{"compound": "Ga2TeS", "space_group": "P4/mmm", "method": "optB88-vdW", "volume [Å3/atom]": 22.6}
{"compound": "C5H12Cl2N4OZn", "space_group": "P-1", "system": "under 3 GPa", "method": "rVV10", "volume [Å3/atom]": 9.0, "experimental value": "C5H12Cl2N4OZn (P-1) at ambient pressure: volume 11.14 Å³/atom (100 K, diffraction)"}
{"compound": "rocksalt ScP", "space_group": "Fm-3m", "method": "r2SCAN", "shear modulus (VRH average) [GPa]": 69.33, "E_VRH [GPa]": 169.6, "C11 [GPa]": 226.4, "C12 [GPa]": 39.75, "C44 [GPa]": 56.74, "Poisson's ratio (Hill)": 0.223}
{"compound": "HfPtGe", "space_group": "Pnma", "system": "lattice parameters set to WPtGe values", "method": "r2SCAN", "density of states within about 0.4 eV of the Fermi energy [states/eV per atom]": 0.279, "shear modulus (VRH average) [GPa]": 103.2, "E_VRH [GPa]": 276.2, "Poisson's ratio (Hill)": 0.339, "longitudinal wave speed cL in a polycrystal [km/s]": 5.102, "aggregate shear-wave velocity VS [km/s]": 2.520}
{"compound": "CaH2", "space_group": "Fm-3m", "system": "Pbcn starting configuration", "method": "SevenNet-0 (machine-learned potential)", "relative energy (rutile phase = 0) [meV per atom]": -133.3}
{"compound": "PdPt3Se8", "space_group": "R-3", "system": "+2.4% biaxial strain in the (0001) plane", "method": "PET-OMat-S (machine-learned potential)", "volume [Å3/atom]": 20.7}
{"compound": "ordered LiSn0.5Ge0.5O2", "space_group": "Cm", "method": "PBEsol", "volume [Å3/atom]": 12.0}
{"compound": "PbMg5Se4Te2", "space_group": "P3m1", "method": "PBEsol", "heat of formation [eV atom⁻¹]": -0.92}